First-principles data

With DFT (PBE), we obtain for C14 HfMn2 (space group P63/mmc) a cell length a of 4.896 angstrom. Experimentally, it has a = 5.007, c = 8.237 Å (MgZn2 type (C14)).
Calculations on A15 Mo3Si (space group Pm-3n) with PBE0 yield a cell length a of 4.855 angstrom. In experiments on it, a = 4.893 Å (Cr3Si type, annealed).
Calculations on C15 CeAl2 with rev-vdW-DF2 yield a cell length a of 7.929 angstrom. In experiments on CeAl2 (Fd-3m), a = 8.064 Å (C15 Cu2Mg type).
With HSE06+D3, we obtain for Ba2ZnSi2O7 (space group C2/c) a cell length a of 8.371 angstrom, a lattice constant b of 10.628 angstrom, a c of 8.391 angstrom and a unit-cell angle β of 111.29 deg.
Calculations on spinel ZnCo2O4 with r2SCAN+rVV10 yield a cell length a of 8.039 angstrom. Measurements on ZnCo2O4 (Fd-3m) find a = 8.124 Å (spinel).
Calculations on Pd3P2S8 (space group P-3m1) with SCAN yield a cell length a of 7.008 angstrom and a c of 7.298 angstrom. When it is measured, a = 6.836, c = 7.239 Å (trigonal, single crystal).
Calculations on LiCa3OsO6 (space group R-3c) with r2SCAN0 yield a cell length a of 9.219 angstrom and a c of 10.687 angstrom. In experiments on it, a = 9.274, c = 10.78 Å (290 K, diffraction).
Calculations on CuAl2O4 spinel with SCAN yield a cell length a of 8.062 angstrom. Experiment gives it a = 8.086 Å (partly inverse spinel, inversion parameter 0.20).
With DFT (r2SCAN), we obtain for Zr2Co (space group I4/mcm) a cell length a of 6.307 angstrom and a c of 5.568 angstrom. In experiments on Zr2Co (I4/mcm), a = 6.36, c = 5.509 Å (polycrystal, powder XRD).
Calculations on cubic SnTe with DFT (LDA) yield a cell length a of 6.232 angstrom. Experimentally, SnTe (Fm-3m) has a = 6.31 Å (rocksalt).
With rev-vdW-DF2, we obtain for Hg3Se2Br2 (space group C2/m) a cell length a of 17.608 angstrom, a lattice constant b of 9.359 angstrom, a c of 10.002 angstrom and a unit-cell angle β of 90.62 deg. Measurements on it find a = 17.529, b = 9.408, c = 9.775 Å (on the paper's own axes).
Calculations on cadmium thiogallate (CdGa2S4) with HSEsol yield a cell length a of 5.536 angstrom and a c of 10.130 angstrom. When it is measured, a = 5.536, c = 10.16 Å (defect chalcopyrite, powder, 300 K, X-ray diffraction).
Calculations on BaAg2SnS4 (space group I222) with rev-vdW-DF2 yield a cell length a of 6.852 angstrom, a lattice constant b of 7.198 angstrom and a c of 8.099 angstrom. Experimentally, it has a = 6.885, b = 7.122, c = 8.136 Å (single crystal, single-crystal X-ray diffraction, on the paper's own axes).
With rVV10, we obtain for Cs2ZnGe3Te8 (space group P2_12_12_1) a cell length a of 8.255 angstrom, a lattice constant b of 13.166 angstrom and a c of 19.094 angstrom. In experiments on it, a = 8.134, b = 13.114, c = 18.826 Å (293 K, diffraction, on the paper's own axes).
Calculations on Rb2Zn3(SeO3)4 (space group P2_1/c) with revTPSS yield a cell length a of 14.158 angstrom, a lattice constant b of 7.344 angstrom, a c of 15.082 angstrom and a unit-cell angle β of 95.47 deg.
With OFR2, we obtain for Cu6Sn5 (space group C2/c) a cell length a of 10.969 angstrom, a lattice constant b of 7.245 angstrom, a c of 9.743 angstrom and a unit-cell angle β of 98.45 deg. Experiment gives it a = 11.022, b = 7.282, c = 9.827 Å (on the paper's own axes).
With optB88-vdW, we obtain for Ga4SnSe7 (space group Pc) a cell length a of 7.687 angstrom, a lattice constant b of 6.757 angstrom, a c of 13.204 angstrom and a unit-cell angle β of 106.95 deg. In the lab, Ga4SnSe7 (Pc) shows a = 7.577, b = 6.666, c = 13.023 Å (293 K, X-ray diffraction, on the paper's own axes).
Calculations on spinel FeCr2S4 (space group Fd-3m) with optB86b-vdW yield a cell length a of 9.826 angstrom. Experimentally, FeCr2S4 (Fd-3m) has a = 9.997 Å (normal spinel, x-ray powder diffraction).
Calculations on C15 LaPt2 (space group Fd-3m) with BLYP yield a cell length a of 8.028 angstrom. Experimentally, it has a = 7.776 Å (C15).
With AM05, we obtain for D019 Sc3In a cell length a of 6.351 angstrom and a c of 5.136 angstrom. In the lab, it shows a = 6.421, c = 5.183 Å (D0_19).
Calculations on Sc5Si3 (space group P6_3/mcm) with PBE+D3 yield a cell length a of 7.807 angstrom and a c of 5.725 angstrom. Measurements on it find a = 7.861, c = 5.812 Å (cell quoted from ICSD entry 23932).
With HSEsol, we obtain for hexagonal Mn3Ge (space group P6_3/mmc) a cell length a of 5.656 angstrom and a c of 4.468 angstrom. As measured, it has a = 5.347 Å (D0_19, composition Mn3.4Ge).
Calculations on Sn2Ta2O7 (space group Fd-3m) with PBE0 yield a cell length a of 10.625 angstrom. Experimentally, it has a = 10.47 Å (diffraction).
Calculations on YAH (YAlO3) with DFT (PBEsol) yield a cell length a of 3.447 angstrom and a c of 11.343 angstrom. Measurements on it find a = 3.68, c = 10.52 Å (diffraction).
Calculations on RbCuZrSe3 (space group Cmcm) with DFT (r2SCAN) yield a cell length a of 3.913 angstrom, a lattice constant b of 15.323 angstrom and a c of 10.232 angstrom. As measured, it has a = 3.895 Å (single crystal, 293 K, single-crystal X-ray diffraction, on the paper's own axes).
With r2SCAN+rVV10, we obtain for hexagonal YInO3 (space group P6_3cm) a cell length a of 6.270 angstrom and a c of 12.246 angstrom. In the lab, it shows a = 6.26, c = 12.249 Å (diffraction).
Calculations on trigonal Se (space group P3_221) with DFT (r2SCAN) yield a cell length a of 4.507 angstrom and a c of 4.991 angstrom. In experiments on Se (P3221), a = 4.366, c = 4.954 Å (powder, X-ray diffraction reference card).
Calculations on MnP-type NiSi (space group Pnma) with DFT (PBEsol) yield a cell length a of 5.122 angstrom, a lattice constant b of 3.341 angstrom and a c of 5.533 angstrom. When it is measured, a = 5.186, b = 3.331 Å (orthorhombic Pnma, Pnma setting, powder XRD, on the paper's own axes).
Calculations on spinel HgCr2Se4 with DFT (r2SCAN) yield a cell length a of 10.829 angstrom. Measurements on HgCr2Se4 (Fd-3m) find a = 10.753 Å (cubic).
Calculations on Na6Si3OS8 (space group P2_1/c) with DFT (r2SCAN) yield a cell length a of 6.798 angstrom, a lattice constant b of 14.330 angstrom, a c of 17.489 angstrom and a unit-cell angle β of 112.23 deg.
With DFT (LDA), we obtain for rock-salt ScN a cell length a of 4.427 angstrom. When it is measured, a = 4.496 Å (NaCl type, 298 K).
Calculations on CsCl-type CsI with revPBE+D3 yield a cell length a of 4.614 angstrom. Measurements on CsI (Pm-3m) find a = 4.571 Å (CsCl type).